{"compound": "LaO(IO3)", "space_group": "Cc", "method": "HSE06", "calculated minimum direct band gap [eV]": 3.55, "calculated SOC-corrected band gap [eV]": 3.25}
{"compound": "trigonal Zr₂N₂Se", "space_group": "P-3m1, #164", "method": "HSE06+D3", "calculated minimum direct band gap [eV]": 2.51, "theoretical density [g/cm^3]": 6.55, "ΔE vs. competing phases [meV atom⁻¹]": 17}
{"compound": "orthorhombic KInF₄", "space_group": "Cmc2₁, #36", "method": "HSE06", "calculated minimum direct band gap [eV]": 6.47}
{"compound": "orthorhombic Cs₂Te₃", "space_group": "Cmc2₁, #36", "method": "HSE06", "calculated minimum direct band gap [eV]": 1.31, "calculated SOC-corrected band gap [eV]": 1.15}
{"compound": "orthorhombic PbSbO₂I", "space_group": "Cmcm, #63", "measured": "PbSbO2I (alloy, I4/mmm): band gap 2.48 eV (UV/Vis diffuse reflectance)", "method": "HSE06", "calculated minimum direct band gap [eV]": 2.78}
{"compound": "monoclinic ZnSiSbAs", "space_group": "Cc, #9", "method": "HSE06", "calculated minimum direct band gap [eV]": 1.54, "calculated SOC-corrected band gap [eV]": 1.34, "theoretical density [g/cm^3]": 4.92, "ΔE vs. competing phases [meV atom⁻¹]": 42}
{"compound": "scheelite-type LuAsO₄", "method": "HSE06", "calculated minimum direct band gap [eV]": 5.93, "theoretical density [g/cm^3]": 7.72}
{"compound": "monoclinic Cs₃PdClF₄", "space_group": "P2/m, #10", "method": "r2SCAN+rVV10", "calculated minimum direct band gap [eV]": 2.57}
{"compound": "tetragonal LiScO₂", "space_group": "I4₁/amd, #141", "method": "HSE06", "calculated minimum direct band gap [eV]": 5.86, "theoretical density [g/cm^3]": 3.43, "ΔE vs. competing phases [meV atom⁻¹]": -62}
{"compound": "Sr2IrTaO6", "space_group": "P21/c", "method": "r2SCAN", "calculated minimum direct band gap [eV]": 1.94}
{"compound": "orthorhombic NH₄LiCl₂", "space_group": "Pna2₁, #33", "method": "PBEsol", "calculated minimum direct band gap [eV]": 5.40}
{"compound": "Ag2ZnTiS4", "space_group": "I-4", "method": "HSE06", "calculated minimum direct band gap [eV]": 2.55}
{"compound": "HgAl2S4", "space_group": "Fd-3m", "measured": "density 4.68 g/cm³ (spinel, metastable high-pressure phase, X-ray density)", "method": "HSE06", "calculated minimum direct band gap [eV]": 2.38, "calculated SOC-corrected band gap [eV]": 2.34, "theoretical density [g/cm^3]": 4.65, "ΔE vs. competing phases [meV atom⁻¹]": 9}
{"compound": "cubic BaSnO₃", "measured": "smallest direct gap 3.57 eV (cubic perovskite, single crystal, 300 K, STEM-EELS), band gap 3.17 eV (cubic perovskite, single crystal, 5 K, optical absorption), density 7.24 g/cm³", "method": "HSE06", "calculated minimum direct band gap [eV]": 3.05, "calculated SOC-corrected band gap [eV]": 2.61, "theoretical density [g/cm^3]": 7.21, "ΔE vs. competing phases [meV atom⁻¹]": -27}
{"compound": "monoclinic BaAl₂F₈", "space_group": "C2/m, #12", "method": "HSE06", "calculated minimum direct band gap [eV]": 9.61}
{"compound": "monoclinic HoAg₂BiTe₄", "space_group": "Pm, #6", "method": "HSE06", "remark": "4f levels left out", "calculated minimum direct band gap [eV]": 1.41}
{"compound": "trigonal SrBe₂As₂", "space_group": "P-3m1, #164", "method": "HSE06", "calculated minimum direct band gap [eV]": 1.70}
{"compound": "orthorhombic K₂CdO₂", "space_group": "Pbcn, #60", "method": "HSE06", "calculated minimum direct band gap [eV]": 2.78}
{"compound": "rhombohedral Pb₄HgTe₅", "space_group": "R-3m, #166", "method": "HSE06", "calculated minimum direct band gap [eV]": 1.04}
{"compound": "tetragonal ordered K₀.₅Na₀.₅B₅C", "space_group": "P4/nmm, #129", "method": "r2SCAN", "calculated minimum direct band gap [eV]": 1.33}
{"compound": "tetragonal perovskite RbTaO3", "space_group": "P4mm", "method": "HSE06", "calculated minimum direct band gap [eV]": 4.22, "calculated SOC-corrected band gap [eV]": 3.48}
{"compound": "rhombohedral perovskite CsGeI₃", "measured": "band gap 1.6 eV", "method": "HSE06", "calculated minimum direct band gap [eV]": 0.96}
{"compound": "monoclinic Tl₂BiInS₄", "space_group": "P2/m, #10", "method": "r2SCAN", "calculated minimum direct band gap [eV]": 0.96}
{"compound": "orthorhombic Ag₂Se", "space_group": "Pbcm, #57", "measured": "Ag2Se (P212121): band gap 0.07 eV (approximate)", "method": "HSE06", "calculated minimum direct band gap [eV]": 2.25}
{"compound": "monoclinic Ba₂SrWO₆", "space_group": "P2₁/c, #14", "method": "HSE06", "calculated minimum direct band gap [eV]": 4.48}
{"compound": "rhombohedral PbBi₆Te₁₀", "space_group": "R-3m, #166", "method": "HSE06+D3", "calculated minimum direct band gap [eV]": 0.64, "theoretical density [g/cm^3]": 8.26, "ΔE vs. competing phases [meV atom⁻¹]": 0}
{"compound": "tetragonal Rb₂ZnTiO₄", "space_group": "I-4, #82", "method": "HSE06", "calculated minimum direct band gap [eV]": 5.50}
{"compound": "hexagonal SbPoCl", "space_group": "P6₃mc, #186", "method": "HSE06+D3", "calculated minimum direct band gap [eV]": 0.61, "theoretical density [g/cm^3]": 6.74, "ΔE vs. competing phases [meV atom⁻¹]": 18}
{"compound": "cubic perovskite AgMgF₃", "method": "HSE06", "calculated minimum direct band gap [eV]": 4.93}
{"compound": "orthorhombic CsSrAs", "space_group": "Pnma, #62", "method": "HSE06+D3", "calculated minimum direct band gap [eV]": 2.26, "theoretical density [g/cm^3]": 4.65, "ΔE vs. competing phases [meV atom⁻¹]": -48}
{"compound": "KGaH4", "space_group": "I41/amd", "method": "HSE06", "calculated minimum direct band gap [eV]": 5.65}
{"compound": "tetragonal InTiTaO₆", "space_group": "P4₂nm, #102", "method": "r2SCAN", "calculated minimum direct band gap [eV]": 2.65}